## Mg3Zn2S3Se2 [R3m], at 1 GPa
DFT-r2SCAN results
lowest zone-center optical phonon frequency (negative if imaginary): 34.48 cm^-1
⟨ε_∞⟩: 4.688
directionally averaged long-wavelength refractive index: 2.165
signed birefringence (n_ε − n_ω): -0.065

## ilmenite NiTiO3 [R-3], +1.5% uniaxial strain along [1-100]
r2SCAN+rVV10 results
remark: not the ground state
computed VBM–CBM gap: 2.14 eV

## Al₂ZrO₅ [Cmcm], (001) plane strained biaxially by +0.5%
sX-LDA results
computed VBM–CBM gap: 6.30 eV

## Ge3TaC [Pm-3m]
DFT-HSE06 results
density of states N(E) averaged over approximately E_F ± 0.4 eV: 0.590 states/eV per atom
maximum zone-centre phonon frequency ω_max of the modelled cell: 373.8 cm^-1

## CsPbCl3 [R-3c]
SCAN+rVV10 results
cell volume per atom: 34.8 Å^3/atom
expt.: CsPbCl3 (Pm-3m): volume = 35.22 Å³/atom (diffraction)

## Heusler TiCu₂Al, (001) plane strained biaxially by -0.8%
DFT-PBEsol results
cell volume per atom: 13.2 Å^3/atom
expt.: unstrained TiCu2Al (Fm-3m): volume = 13.66 Å³/atom (diffraction)

## BaSrZrPdO₆ [F-43m]
DFT (LDA) results
remark: doubtful
directionally averaged hole effective mass (harmonic mean): 2.089 m0

## GdSnAl3 [I4mm]
DFT-PBEsol results
density of states N(E) averaged over approximately E_F ± 0.2 eV: 0.714 states/eV per atom
spin polarisation of the electronic states near the Fermi level: -15.52 %
elastic constant C11: 75.36 GPa
elastic constant C12: 67.08 GPa
elastic constant C13: 54.45 GPa
elastic constant C33: 86.02 GPa